Computed values

- hcp Co, +1.5% [1-100]/[0001] shear strain: DFT-HSE06 (remark: doubtful: it relaxed to a cell whose proportions differ from the given one's by over 8%) density of states N(E) averaged over approximately EF ± 0.2 eV 0.679 states/eV per atom, spin polarisation near the Fermi level -67.93 %, maximum spin magnetic moment on a single atom 2.232 Bohr magnetons, elastic strain energy -0.182 meV atom⁻¹, stress in shear -0.210 GPa; vs expt.: unstrained Co (P63/mmc): ordered moment 1.71 μB (powder, for Co)
- Au2Bi2O2SSe (P4mm): BEEF-vdW (remark: doubtful: the gap is so narrow that the bands may be inverted) CBM effective mass 0.21 m₀
- Ba2SrCaTa2O9 (P-3m1): r2SCAN+D3(BJ) (remark: doubtful: the cell and its end members may not have kept one structure) formation energy referenced to the P-3m1 phases of Ba3CaTa2O9 and Sr3CaTa2O9 -4.711 meV atom⁻¹
- IrPdCuGa (F-43m), at 2.5 GPa: optB88-vdW volume per atom 13.9 A^3/atom
- Cs2RbKH4 (Cmmm): AM05 E_f -0.12 eV per atom
- In3AlP3Sb (R3m), +3.38% shear strain between [0001] and [11-20]: DFT-PBEsol elastic strain energy 2.319 meV atom⁻¹, stress in shear 0.849 GPa
- YTaN2O (Pmc21): GW (G0W0 from PBEsol) calculated band gap 2.32 eV; vs expt.: YTaN2O (alloy, Pnma): band gap 2.1 eV (diffuse reflectance)
- P (Amm2), +2% equibiaxial strain in (001): PBEsol on HSE06 bands + SOC isotropic average of the electron mobility at T = 300 K 128.7 cm²/Vs, average electron mobility μe parallel to the strain plane at 300 K 138.2 cm²/Vs, electron mobility perpendicular to the strained plane at 300 K 109.6 cm²/Vs, hole mobility μh at 300 K (averaged over directions) 48.72 cm²/Vs, hole mobility at 300 K averaged over directions in the strained plane 56.54 cm²/Vs, 300 K hole mobility in the direction normal to the strained plane 33.08 cm²/Vs; vs expt.: unstrained P (Cmce): electron mobility 220 cm²/(V s) (polycrystal, 295 K, Hall mobility, Hall effect), hole mobility 350 cm²/(V s) (polycrystal, 295 K, Hall mobility, Hall effect)
- Sc3Co6CdIn2 (C2/m): PET-OMat-S (machine-learned potential) volume per atom 14.9 A^3/atom
- SrRuIrO6 (P312): DFT-PBEsol E_f -1.43 eV per atom
- cubic SrCl2, -2.4% equibiaxial strain in (111): DFT-r2SCAN cell parameter a 6.959 angstrom, density ρ 3.131 g/cc, avg. NN distance rNN 2.987 angstrom, shortest bond length from Cl to its first coordination sphere 2.987 angstrom, longest Cl–neighbour distance in the first coordination sphere 3.091 angstrom, strain perpendicular to the (111) plane 3.203 %; vs expt.: unstrained SrCl2 (Fm-3m): density 3.1 g/cm³; unstrained SrCl2 (cubic, Fm-3m): a = 7 Å
- Ga2Sc2AlN5 (R3m), at 6 GPa: GW (G0W0 from HSE06) calculated minimum direct band gap 2.786 eV